Hf<sub>4</sub>O<sub>2</sub>N<sub>3</sub> (0001) in R-3m was studied in the study of adsorption in HSE06+D4 (starting from r2SCAN's structures), where its energy change on hydrogen adsorption using the HSE06 hybrid functional with Grimme's D4 dispersion equals 0.67 eV.

Within r2SCAN meta-GGA, CaRu<sub>2</sub>O<sub>6</sub> in P-31m is found to have a G of 49 GPa and a modulus of elasticity of 129 GPa.

Within HSE06 hybrid DFT, Ca6La14Sn7GeO42 in R3 is found to have a calculated electronic band gap of 3.91 eV.

NaGdBr4 in P2/c was studied in PBEsol ΔSCF, scaled to measurement, where its estimated lowest 4f→5d absorption energy of Ce³⁺ equals 3.62 eV.

Within r2SCAN meta-GGA, ScNi<sub>4</sub>As<sub>2</sub> (211) in P4<sub>2</sub>/mnm (nonmagnetic calculation) is found to have a surface energy per unit area of 1.47 J m-2.

ErPt<sub>2</sub>Al<sub>3</sub> (21-30) in P6/mmm was studied in r2SCAN meta-GGA, where its surface energy per unit area equals 1.75 J m-2.

Within r2SCAN meta-GGA, Zr<sub>3</sub>TeO<sub>8</sub> in Pc is found to have a net magnetic moment μ of 0.00 Bohr magnetons per atom.

Within r2SCAN meta-GGA, NbOsBe<sub>2</sub> in Fm-3m is found to have a formation enthalpy of -0.12 eV per atom.